Computed values

tetragonal Hf$_2$NbTiO$_8$ (space group P$\bar{4}$2m), +1.5% biaxial strain in the (001) plane; DFT (LDA) (remark: doubtful); N(E) within ~0.4 eV of E$_F$ 0.373 states/eV per atom
hexagonal ordered W$_{0.25}$Mo$_{0.75}$S$_2$ (space group P$\bar{6}$m2), +2% biaxial strain in the (0001) plane, other dimensions held; PBE+D3(BJ); calculated bandgap energy 0.64 eV
tetragonal Ag$_2$ZnSiSe$_4$ (space group I$\bar{4}$); DFT (PBE); cell volume per atom 24.9 Å³/atom
AgSbO3 (space group R-3), on the lattice of NaSbO3; DFT (r2SCAN); calculated bandgap energy 0.33 eV; vs lab value: unstrained AgSbO3 (ilmenite, R-3): band gap 2.5 eV (ceramic, 300 K, spectroscopic ellipsometry)
cubic TaGe (space group F$\bar{4}$3m); PW91; N(E) within ~0.2 eV of E$_F$ 0.821 states/eV per atom; average electron speed at the Fermi level 3.832 10⁵ m/s
tetragonal TiNiCuAl (space group P4mm); DFT (PBE); cell volume per atom 13.4 Å³/atom
t-hafnium oxide, +3% biaxial strain in the (110) plane, other dimensions held; DFT (PBE); calculated lowest direct bandgap 4.592 eV; vs lab value: unstrained HfO2 (phase not stated): smallest direct gap 5.9 eV
monoclinic Al$_5$InGa$_2$P$_2$As$_6$ (space group Pm); RPBE; orientationally averaged effective hole mass (harmonic average) 0.331 m0
hexagonal Ti$_4$InAlP$_2$ (space group P$\bar{6}$m2); MACE-MPA-0 (machine-learned potential); formation energy from the elements -0.69 eV atom⁻¹
monoclinic zirconia (space group P2$_1$/c), -1.5% biaxial strain in the (010) plane; WC; electron band mass 1.20 m0
trigonal SnZrNb$_2$S$_8$ (space group P3m1), -1.6% biaxial strain in the (0001) plane; GFN1-xTB (tight binding) (remark: doubtful: it relaxed to a cell whose proportions differ from the given one's by over 8%); cell volume per atom 17.3 Å³/atom
Janus SnSSe (space group P3m1); PBE+D3(BJ) (remark: doubtful); ε$_∞$ (isotropic average) 10.22
orthorhombic HfSn$_3$O$_8$ (space group Pmmm); DFT (PBEsol); cell volume per atom 10.9 Å³/atom
B2 nickel monoaluminide (space group Pm$\bar{3}$m), +2% uniaxial strain along [111], other dimensions held; DFT (PBE); N(E) within ~0.2 eV of E$_F$ 0.430 states/eV per atom; average electron speed at the Fermi level 7.181 10⁵ m/s; ΔE vs. the undeformed cell 4.365 meV per atom; σ$_{uniaxial}$ (tensile > 0) 5.694 GPa
MoN (space group F-43m); PW91; N(E) within ~0.2 eV of E$_F$ 1.041 states/eV per atom; average electron speed at the Fermi level 3.829 10⁵ m/s
trigonal ordered Si$_{0.5}$Sn$_{0.5}$ (space group P$\bar{3}$m1); DFT (LDA); N(E) within ~0.2 eV of E$_F$ 0.307 states/eV per atom